First-principles data

Formula; Space group; Functional; Volume [Å³/atom]; experiment
OsK2COBr5; Pnma; r2SCAN+rVV10; 27; OsK2COBr5 (Pna21): volume 27.87 Å³/atom (diffraction)
SnMnI4; C2/m; r2SCAN+rVV10; 37; -
Be2CaN2; I4/mcm; HSEsol; 10; volume 10.64 Å³/atom (diffraction)
LiSiBO4; C2221; r²SCAN; 9; LiSiBO4 (I-4): volume 9.29 Å³/atom (diffraction)
ThK2F6; I4/mmm; PBE0; 28; -
SnYK; Pnma; GGA-PBE; 36; -
CuFeVO5; C2/c; r²SCAN; 12; -
ThAs; Fm-3m; GGA-PBEsol; 26; volume 26.62 Å³/atom (diffraction)
NbTi2SbTe5; Cm; r2SCAN+D4; 27; -
brannerite Ti2CeO6; -; GGA-PBE; 13; Ti2CeO6 (C2/c): volume 12.28 Å³/atom (diffraction)
CdRa2H6; Fm-3m; r²SCAN; 16; -
Ni3K2S4; Fddd; GGA-PBE; 22; volume 20.80 Å³/atom (diffraction)
Fe2SbO6; P42/mnm; r2SCAN+U; 11; -
CrN2H6F3; C2/m; r2SCAN+rVV10; 8; -
BaRhSn; P4/nmm; GGA-PBE; 30; -
CuPbF4; I4/mcm; r²SCAN; 15; -